At the DFT-PBEsol level, monoclinic Y₂O₃ shows an atomic volume of 13.5 A^3/atom. Experimentally, Y2O3 (Ia-3) has a volume of 14.81 Å³/atom (diffraction).
According to DFT-r2SCAN, Sr3TaN3 in Cmcm has an atomic volume of 20.2 A^3/atom.
At the DFT-r2SCAN level, Cd₄BeSSe₄ in #160 shows an atomic volume of 25.8 A^3/atom.
According to r2SCAN+D3(BJ), ordered Si₀.₂₅Ge₀.₇₅S in #5 has an atomic volume of 25.4 A^3/atom.
At the r2SCAN+D3(BJ) level, AuBaO₂ in #194 shows an atomic volume of 23.0 A^3/atom.
According to PET-OMat-S (machine-learned potential), Al₁₂V in #204 has an atomic volume of 16.7 A^3/atom.
According to rigid-ion Morse (force field), Sn₂Mg₂GeO₈ in #5 has an atomic volume of 11.8 A^3/atom.
According to DFT-r2SCAN, Cu₄La₂GeSb₃ in #115 has an atomic volume of 20.9 A^3/atom.
At the DFT-PBEsol level, Ga4AlP3Sb2 in Cm shows an atomic volume of 23.2 A^3/atom.
According to SevenNet-l3i5 (machine-learned potential), In₅NP₂As₂ in #8 has an atomic volume of 24.9 A^3/atom.
At the MACE-MPA-0 (machine-learned potential) level, Rh₂SrAs₂ in #14 shows an atomic volume of 20.6 A^3/atom.
At the DFT-r2SCAN level, Ta₂BaS₆ in #12 shows an atomic volume of 27.1 A^3/atom.
According to DFT-PBEsol, Ba2AgHg3Ga6 in P-6m2 has an atomic volume of 22.7 A^3/atom.
At the DFT-r2SCAN level, SnPtLi in #216 shows an atomic volume of 19.5 A^3/atom.
At the DFT-PBEsol level, ordered ZnSn₀.₅Si₀.₅As₂ in #121 shows an atomic volume of 23.0 A^3/atom.
At the DFT-PBEsol level, Al₁₂NiCu₃Nb₈ in #166 shows an atomic volume of 14.8 A^3/atom.